First-principles data

K$_{3}$V$_{3}$C$_{2}$O$_{12}$ [P31m, No. 157] | PBE+U | formation energy: -2.21 eV per atom
rutile MnF$_{2}$ | GGA-PBEsol | cell volume per atom: 13.1 Å³/atom; vs expt.: volume = 13.10 Å³/atom (diffraction)
FeAg [R-3m, No. 166], +1.6% (10-10) biaxial strain, out-of-plane dimension fixed | DFT-LDA | magnetization M: 1.40 μB per atom
CaGa2 [P63/mmc], at 2 GPa | GGA-PBE | a-axis length: 4.474 Å | c: 7.240 Å | D$_{calc}$: 4.750 g cm⁻³ | mean distance to the closest neighbouring atom: 2.768 Å | smallest first-neighbour distance of calcium: 2.983 Å | distance from Ca to its farthest first-shell neighbor: 3.620 Å; vs expt.: CaGa2 (P63/mmc) at ambient pressure: a = 4.471, c = 7.392 Å (Guinier powder XRD)
YAlGa$_{2}$N$_{4}$ [I-4, No. 82] | r²SCAN | hole effective mass (harmonic mean over directions): 1.742 m₀
Cs$_{4}$BiTaCl$_{12}$ [R-3m, No. 166] | PBE+D3(BJ) | hole effective mass (harmonic mean over directions): 2.770 m₀
PrN [Fm-3m, No. 225], -0.5% biaxial strain parallel to (001) | r²SCAN | DOS within ~0.2 eV of E$_{F}$: 3.268 states/eV per atom | mean Fermi velocity ⟨v$_{F}$⟩: 0.500 10⁵ m/s | near-E$_{F}$ spin polarization: 96.60 % | maximum site-projected spin moment: 1.767 μ_B | E(ε) − E(0): 0.326 meV per atom | mean in-plane stress (negative in compression): 1.046 GPa
InTe, sheet, on the lattice of InSe | r²SCAN | ionization potential: 5.22 eV
BaCaTi2O6 [P4/mmm], P4/mmm order with 33% unlike pairs | PBE0 (remark: doubtful: it includes the strain energy of another functional's geometry) | energy per atom referenced to the Fm-3m atomic arrangement: -18.82 meV per atom
BaTeO$_{3}$ [P2$_{1}$/m, No. 11] | HSE06@PBE | calculated min. direct gap: 3.694 eV; vs expt.: smallest direct gap = 3.8 eV (powder, diffuse reflectance)
Ga$_{2}$TiO$_{5}$ [C2/c, No. 15] | PET-MAD-S 1.6 (machine-learned potential) | cell volume per atom: 10.1 Å³/atom
Pb$_{2}$HfZrO$_{6}$ [I4mm, No. 107], +1% biaxial strain parallel to (110) | r²SCAN | a-axis length: 5.845 Å | c: 8.536 Å | D$_{calc}$: 8.885 g cm⁻³ | mean distance to the closest neighbouring atom: 2.134 Å | smallest first-neighbour distance of hafnium: 1.972 Å | distance from Hf to its farthest first-shell neighbor: 2.272 Å
ZrSnSSe$_{3}$ [P3m1, No. 156], -2.4% biaxial strain parallel to (0001) | r²SCAN+rVV10 | electron effective mass: 0.42 m₀
HfSn$_{3}$S$_{5}$Se$_{3}$ [Pm, No. 6] | r²SCAN (remark: doubtful: it includes the strain energy of another functional's geometry) | formation energy: -0.76 eV per atom
HgCdZnTe$_{3}$ [P3m1, No. 156] | RPBE+D3 (remark: doubtful: it includes the strain energy of another functional's geometry) | formation energy: -0.25 eV per atom
La2Sc2Si3 [P-6m2] | GGA-PBEsol | formation energy: -0.32 eV per atom
Hf$_{3}$MoC$_{4}$ [Pm-3m, No. 221] | GGA-PBEsol | DOS within ~0.2 eV of E$_{F}$: 0.345 states/eV per atom | arithmetic mean of the Voigt and Reuss shear moduli: 196.6 GPa | polycrystalline Young's modulus (Hill): 477.2 GPa | elastic tensor component C$_{11}$: 590.4 GPa | elastic tensor component C$_{12}$: 121.3 GPa | elastic tensor component C$_{44}$: 174.7 GPa
TiWO$_{5}$ [Amm2, No. 38], +1.5% biaxial strain parallel to (100) | GGA-PBE | a-axis length: 3.780 Å | lattice constant b: 3.882 Å | c: 13.04 Å | D$_{calc}$: 5.410 g cm⁻³ | mean distance to the closest neighbouring atom: 1.906 Å | smallest first-neighbour distance of oxygen: 1.836 Å
LiCl [F-43m] | PET-OMAD-S (machine-learned potential) | cell volume per atom: 20.1 Å³/atom; vs expt.: LiCl (Fm-3m): volume = 17.00 Å³/atom (diffraction)
TiTaN$_{2}$ [P3m1, No. 156], +0.8% biaxial strain parallel to (0001) | PET-MAD-S 1.6 (machine-learned potential) | E(ε) − E(0): 1.494 meV per atom | mean in-plane stress (negative in compression): 2.374 GPa
Cs$_{2}$CuSbBr$_{6}$ [P4/mmm, No. 123] | GGA-PBEsol (remark: doubtful) | DOS within ~0.2 eV of E$_{F}$: 0.182 states/eV per atom
GaAlAsSb [P3m1], +1% biaxial strain in the (0001) plane | DFT-LDA | cell volume per atom: 25.3 Å³/atom
ZrOS [P-4m2], at 5 GPa | DFT-LDA | cell volume per atom: 16.4 Å³/atom; vs expt.: ZrOS (P213) at ambient pressure: volume = 15.40 Å³/atom (diffraction)
HfCo$_{2}$PdSi$_{4}$ [Pm, No. 6] | SevenNet-0 (machine-learned potential) | minimum optical phonon frequency ω$_{min}$ at the Γ point (imaginary modes negative): 77.31 cm⁻¹
marcasite-type RuAs2 [Pnnm], +2.4% biaxial strain in the (001) plane | MACE-MPA-0 (machine-learned potential) | minimum optical phonon frequency ω$_{min}$ at the Γ point (imaginary modes negative): 109.3 cm⁻¹
HfTi5C3N3 [Cm] | PET-MAD-S 1.6 (machine-learned potential) | bulk modulus B: 259 GPa
rock-salt MgSe [Fm-3m] | PET-OMat-S (machine-learned potential) | formation energy: -1.23 eV per atom; vs expt.: formation enthalpy = -293 kJ/mol (powder, tabulated experimental enthalpy)
KLiTaNbO$_{6}$ [R3, No. 146] | GGA-PBE (remark: doubtful: it includes the strain energy of another functional's geometry) | formation energy: -2.61 eV per atom
Ga$_{4}$NPSb$_{2}$ [R3m, No. 160], under 1 GPa pressure | r²SCAN | cell volume per atom: 21.8 Å³/atom
LuTi$_{2}$S$_{4}$I [P4/mmm, No. 123] | PBEsol+SOC | calculated bandgap: 0.00 eV
MgZnO$_{2}$ [P3m1, No. 156] | r²SCAN (remark: doubtful: it includes the strain energy of another functional's geometry) | total energy with respect to the Cm structure: -0.70 meV per atom
Sb₂SSeTe [R3m] | DFT-LDA | cell volume per atom: 26.2 Å³/atom